First-principles data

Experiment gives LaFe3(BO3)4 (R32) a volume of 10.09 Å³/atom (diffraction). According to DFT-PBE, LaFe3(BO3)4 [No. 155] has a volume of 10.6 Å^3/atom. Measurements on LuN (Fm-3m) find a volume of 13.53 Å³/atom (diffraction). At the DFT-r2SCAN level, B1 LuN shows a volume of 13.3 Å^3/atom.